Simulation summary

[PET-OMAD-S (machine-learned potential)] TiMo3 (Cmmm), neutral vacant titanium site, 36-atom supercell, Mo-rich conditions: formation energy = 2.7 eV
[GGA-PBEsol] Pd3In (P6_3/mmc), (0001)-oriented surface, 15.9-Å-thick slab: surface energy per unit area = 1.4 J/m^2
[r2SCAN+rVV10] KIrF6 (R-3m), (11-20) surface, 3.8 Å film: E_vac − E_VBM = 7.0 eV
[GW (G₀W₀@r2SCAN)] MgIn2SnO6 (R3), neutral vacant magnesium site, 40 atoms per supercell: calculated largest E_g near the Fermi energy = 1.889 eV
[MACE-MPA-0 (machine-learned potential)] Si5Ge3Sn2 (Cm): volume per atom = 24 A^3/atom
[GGA-PBEsol] TiCo (Pm-3m): electronic density of states near the Fermi level (within about 0.4 eV) = 1.133 states/eV per atom, spin polarization near the Fermi level = 11.84 %, largest local spin magnetic moment μ_spin = 0.768 μB
[GGA-PBEsol] Zr5RuFe4 (P4/mmm), (110)-oriented surface, 8.9-Å-thick slab: electronic density of states near the Fermi level (within about 0.2 eV) = 1.001 states/eV per atom, spin polarization near the Fermi level = -43.58 %, largest local spin magnetic moment μ_spin = 1.256 μB
[GGA-PBEsol] SnSe (I4/m): volume per atom = 32 A^3/atom [experiment: SnSe (Fm-3m): volume 27.27 Å³/atom (diffraction)]